Computed values

Crystal, Space group, Case, Method, Remark, Result, experimental value
CsBiF4, R-3m, at 1.5 GPa, DFT-r2SCAN, -, mh* (harmonic average over directions) 1.838 m_e, -
NiSi2, Fm-3m, +1.5% shear strain between [001] and [110], GFN1-xTB (tight binding), -, strain energy per atom 0.143 meV atom⁻¹; τ_shear 0.236 GPa, -
VMoSe2Te2, P3m1, -, MACE-MPA-0 (machine-learned potential), doubtful: it includes the strain energy of another functional's geometry, formation energy from the elements -0.47 eV per atom, -
Sr3PbF8, Cmmm, -, DFT-PBE, -, average volume per atom 17.0 Å³ per atom, -
Fe3CoB4, C222, -, DFT-PBE, doubtful: it includes the strain energy of another functional's geometry, formation energy from the elements -0.34 eV per atom, -
Al2SeS, P-6m2, -, GLLB-SC, -, computed bandgap energy 2.29 eV, -
SiGe, Cm, +4.5% [010]/[001] shear strain, DFT-PBE, doubtful: the gap is so narrow that the bands may be inverted, electron effective mass 0.28 m_e, -
Cu2NiPbS4, I-4, "ε_[001] = -1.6%, uniaxial", SevenNet-0 (machine-learned potential), -, average volume per atom 20.0 Å³ per atom, -
stranskiite (CuZn2As2O8), -, (010) in-plane biaxial strain of +0.75%, DFT-PBEsol, -, net spin moment 0.08 μ_B/atom, -
Nb2Co3Ag, R-3m, "ε_[1-100] = -1%, uniaxial", MACE-MPA-0 (machine-learned potential), -, average volume per atom 14.0 Å³ per atom, -
CdCl2, -, "two-dimensional (2D) nanosheet, both in-plane lattice constants changed by -1%", PW91, -, ionization energy 8.06 eV, -
sinoite (Si2N2O), -, (100) in-plane biaxial strain of +3%, DFT-PBEsol, without LO-TO splitting, maximum zone-center phonon frequency (no LO-TO splitting) 1072 cm-1, -
YAlO3, R32, "ε_[0001] = -2%, uniaxial", DFT (LDA), -, electron effective mass 0.49 m_e, -
trigonal BaSi2, P-3m1, -, DFT-r2SCAN, -, average volume per atom 25.6 Å³ per atom, volume 25.20 Å³/atom (diffraction)
WMo3S8, Pm, -, DFT (LDA), -, computed bandgap energy 0.00 eV, -
WTiSi2, P-6m2, -, PW91, -, average volume per atom 15.1 Å³ per atom, -
wurtzite BP, P63mc, -, GFN1-xTB (tight binding), -, relative energy vs. the sphalerite-type polymorph 18.72 meV atom⁻¹, -
Cu2CdSnO4, C2/m, -3.6% biaxial strain in the (100) plane, DFT-PBEsol, doubtful: the gap is so narrow that the bands may be crossed or inverted, computed bandgap energy 0.08 eV, -
GaYN2, P4/mmm, -, PET-MAD-S 1.6 (machine-learned potential), -, elastic constant C44 113.7 GPa, -
Mg3ZnO4, C2/m, (001) in-plane biaxial strain of +1.5%, DFT-PBE, -, computed smallest direct gap 3.234 eV, -
Ho2Fe3Sb4, I4/mmm, -, DFT-PBE, -, cell length a 4.239 Å; cell length c 42.04 Å, -
Cd5ZnS6, Cm, -, DFT-PBE, -, mh* (harmonic average over directions) 0.304 m_e, -
PbRu2SnO6, P4/mmm, pressure: 8 GPa, DFT (LDA), -, average volume per atom 11.3 Å³ per atom, -
LiYAgP2, Pmmm, -, DFT-PBEsol, -, cell length a 3.848 Å; lattice constant b 3.913 Å; cell length c 5.545 Å; calculated density 5.283 g/cm³; average nearest-neighbor distance ⟨dNN⟩ 2.499 Å, -
CdSnF6, R-3, (0001) in-plane biaxial strain of +4.5%, PBE0, -, computed smallest direct gap 6.639 eV, -
CoZn2Te3, Imm2, at the lattice parameters of MnZn2Te3, DFT-PBE, -, average nearest-neighbor distance ⟨dNN⟩ 2.662 Å; mean bond length between the Co site and its 4 nearest neighbours 2.635 Å, -
CsCl-type ZrRu, -, (001) in-plane biaxial strain of +2.4%, PET-OMAD-S (machine-learned potential), -, "strain energy per atom 22.30 meV atom⁻¹; average in-plane normal stress (+ tensile, − compressive) 8.725 GPa", -
In3AlP3As, P3m1, "+1.5% uniaxial strain along [0001], other dimensions held", DFT-r2SCAN, -, mh* (harmonic average over directions) 0.206 m_e; strain energy per atom 2.456 meV atom⁻¹; uniaxial tensile stress (negative in compression) 2.117 GPa, -
BaVO2S, Pmm2, "ε_[010] = +1.5%, uniaxial", rev-vdW-DF2, -, D(E) averaged from about 0.2 eV below to about 0.2 eV above EF 0.437 states/eV per atom; spin polarization P close to the Fermi level 77.30 %; maximum local spin moment 0.733 μB, -
Al2NP, R-3m, "ε_[1-100] = +1.5%, uniaxial", DFT-r2SCAN, -, D(E) averaged from about 0.2 eV below to about 0.2 eV above EF 0.178 states/eV per atom; average vF 8.418 10⁵ m/s, -
HfSn2GeO8, Pmmm, (100) in-plane biaxial strain of -1.6%, DFT-r2SCAN, -, average volume per atom 11.3 Å³ per atom, -
NaAgO2, C2/m, +4.5% shear strain between [010] and [100], vdW-DF-C09, without LO-TO splitting, maximum zone-center phonon frequency (no LO-TO splitting) 560 cm-1, -